DFT results

[r2SCAN] orthorhombic TaPt2 (Cmcm): average volume per atom = 16.1 A^3/atom; vs expt.: volume = 15.90 Å³/atom (diffraction)
[r2SCAN] orthorhombic Y2Ru2Al (Immm): volumetric mass density = 6.74 g/cm^3, E_compound − E_competing phases = -10 meV atom⁻¹, cohesive energy per atom = 5.39 eV per atom, electronic density of states at the Fermi level N(EF) = 0.68 per eV per atom
[HSE06] ilmenite ZnSnO3: theoretical Eg (direct) = 3.46 eV; vs expt.: band gap = 3.7 eV (powder, optical absorption)
[r2SCAN] tetragonal CaTh(AsO4)2 (I-4m2): average volume per atom = 14.0 A^3/atom
[r2SCAN+rVV10] gamma-InSe: bulk modulus B = 28 GPa; vs expt.: bulk modulus = 24 GPa (3-layer polytype, single crystal, single-crystal X-ray diffraction under pressure)
[a learned potential, on slabs that it relaxed and DFT didn't] SrGe(PO4)2 (C2/m): average surface energy of the equilibrium crystal shape from slabs relaxed with a machine-learned potential rather than DFT = 0.85 J/m^2, surface area share of the dominant form in the equilibrium morphology (slabs relaxed by ML potential, not DFT) = 59 %, equilibrium crystal shape (ECS) flatness (slabs relaxed by ML potential, not DFT) = 1.43, Wulff shape elongation (MLIP-relaxed slabs, no DFT relaxation) = 1.05, Wulff shape sphericity (MLIP-relaxed slabs, no DFT relaxation) = 0.835
[r2SCAN] trigonal MgZn2P2 (P-3m1): bulk modulus B = 80 GPa
[r2SCAN] epsilon-TiO: formation enthalpy = -2.80 eV per atom; vs expt.: TiO (phase not stated): formation enthalpy = -519.7 kJ/mol, or -2.693 eV/atom (298 K)
[r2SCAN+rVV10] cubic Ti3Hg3O(111) surface (Fd-3m): E_surf = 0.77 J/m^2
[r2SCAN+rVV10] LiSc3O4 (Pm-3m), (100) surface: E_surf = 1.35 J/m^2
[RPBE] WRu3Si2 (P4/mmm), (103) surface: DFT-RPBE CO adsorption energy = -1.653 eV
[r2SCAN] Ti4V3Mn5 (Amm2), (311) surface: E_surf = 2.31 J/m^2
[r2SCAN+rVV10] monoclinic SiBr2Cl2(102) surface (C2/c): E_surf = 0.10 J/m^2
[r2SCAN+U] cubic Sr2CrTaO6(110) surface (Fm-3m): E_surf = 1.64 J/m^2
[HSE06, as a correction to r2SCAN+rVV10] monoclinic NaSi(100) surface (C2/c): ionization potential from the HSE06 hybrid functional = 3.35 eV, EA (HSE06) = 1.72 eV
[RPBE] Hf6N5 (C2/m), (131) surface: DFT-RPBE CO adsorption energy = -2.91 eV